Calculated properties

PET-MAD-S 1.6+D3(BJ) (machine-learned potential) gives ordered Ga1.5Al0.5O3 (Cm) (ε_[010] = -1.6%, uniaxial) a cell volume per atom of 10 Å^3/atom. MS2 predicts that AlMg (Imma) has a cell volume per atom of 19 Å^3/atom. PBE gives PtTi4Si3 (Pm) (ε_[001] = +1.5%, uniaxial) a cell volume per atom of 16 Å^3/atom. PBEsol gives yttrium nickel borocarbide (I4/mmm) (+3% (110) biaxial strain) a cell volume per atom of 11 Å^3/atom. In experiments on CaIrO3 (Cmcm), the volume is 11.31 Å³/atom (205 K, diffraction). LDA predicts that calcium iridate (Cmcm) (remark: doubtful) has a cell volume per atom of 11 Å^3/atom. r2SCAN gives Sn2Si4C3Ge3 (Cm) (-1.2% biaxial strain in the (010) plane) a cell volume per atom of 17 Å^3/atom. PBE gives ordered Si0.5Ge0.5 (Pmna) a cell volume per atom of 22 Å^3/atom. Experimentally, unstrained Ga2Cu (P4/mmm) has a volume of 15.59 Å³/atom (diffraction). vdW-DF-cx gives θ-Ga2Cu (-1.5% (001) biaxial strain) a cell volume per atom of 15 Å^3/atom. rev-vdW-DF2 gives MgGeO2 (P4/nmm) a cell volume per atom of 15 Å^3/atom. PBEsol gives Ni6VNb (C2/m) (ε_[001] = +1%, uniaxial) a cell volume per atom of 11 Å^3/atom. GFN1-xTB (tight binding) predicts that SnSi3CGe3 (Cm) has a cell volume per atom of 21 Å^3/atom. PBEsol predicts that NbRuSr2O6 (C2/m) has a cell volume per atom of 12 Å^3/atom. PBEsol gives PbSiGe2 (P-4m2) a cell volume per atom of 26 Å^3/atom. PBE predicts that TiAl2SrO6 (P4/mmm) has a cell volume per atom of 10 Å^3/atom. PBEsol gives ordered Ge0.25Si0.75 (P3m1) (-1.2% (0001) biaxial strain) a cell volume per atom of 20 Å^3/atom. EAM (force field) gives Al8Cu3Pt (C222) (+1.5% (001) biaxial strain) a cell volume per atom of 16 Å^3/atom. PBE+D3 gives CaCu2O2 (I41/amd) a cell volume per atom of 13 Å^3/atom. PBEsol predicts that AgLi2F3 (P-3m1) has a cell volume per atom of 10 Å^3/atom. PBE gives Zn2MgS2Se (P3m1) a cell volume per atom of 22 Å^3/atom. r2SCAN gives MoIn2O6 (P42/mnm) a cell volume per atom of 12 Å^3/atom. PBE gives GaAlSc2O6 (R3) (+1.2% (0001) biaxial strain) a cell volume per atom of 11 Å^3/atom. Measurements on unstrained Co (Fm-3m) find a volume of 11.13 Å³/atom (291 K, diffraction). SevenNet-l3i5 (machine-learned potential) predicts that cobalt (Fm-3m) (ε_[111] = +0.5%, uniaxial) has a cell volume per atom of 11 Å^3/atom. PBEsol gives In2CS (R-3m) a cell volume per atom of 17 Å^3/atom. PBEsol gives AlNaSTe (Pmm2) a cell volume per atom of 28 Å^3/atom. PBE+D3(BJ) gives Hf2TiSnS8 (Cm) (-3% biaxial strain in the (100) plane) a cell volume per atom of 20 Å^3/atom. rev-vdW-DF2 gives TaMoSe2Te2 (P-6m2) (+2.4% biaxial strain in the (0001) plane) a cell volume per atom of 24 Å^3/atom. PBEsol predicts that PbAgAs (P42/mmc) (at 3 gigapascals) has a cell volume per atom of 26 Å^3/atom. PET-OMat-S (machine-learned potential) predicts that lanthanum yttrium oxide (P-3m1) has a cell volume per atom of 15 Å^3/atom. MACE-MPA-0 (machine-learned potential) predicts that Zn2CdSnO4 (Pm) has a cell volume per atom of 14 Å^3/atom. r2SCAN gives B6N5As (Cm) a cell volume per atom of 7 Å^3/atom. PBEsol gives V2TiWSi4 (Pmm2) (-1.5% (100) biaxial strain) a cell volume per atom of 13 Å^3/atom. SevenNet-l3i5+D3(BJ) (machine-learned potential) predicts that ordered Al0.75In0.25N (P-43m) (atomic ordering with P-43m symmetry) has a cell volume per atom of 12 Å^3/atom.